{"compound": "Pb2FeNbO6", "space_group": "Fm-3m", "experiment": "PbFe0.5Nb0.5O3 (alloy, rhombohedral perovskite, R3): ordered moment 2.55 μB (polycrystal, for Fe, 4.2 K, neutron diffraction)", "method": "PBE+U", "max. atomic spin moment ms [μB]": 4.310}
{"compound": "rutile TaO2", "space_group": "#136", "system": "external pressure of 6 GPa", "experiment": "TaO2 (I41/a) at ambient pressure: volume 11.31 Å³/atom (diffraction)", "method": "rSCAN", "volume per atom [A^3/atom]": 11}
{"compound": "trigonal ordered HfGe0.5Sn0.5", "space_group": "#156", "method": "DFT (PBE)", "volume per atom [A^3/atom]": 26}
{"compound": "tetragonal ordered Al0.5Ga0.5P", "space_group": "#115", "system": "ordering with P-4m2 symmetry, 67% of pairs unlike", "method": "GFN1-xTB (tight binding)", "volume per atom [A^3/atom]": 22}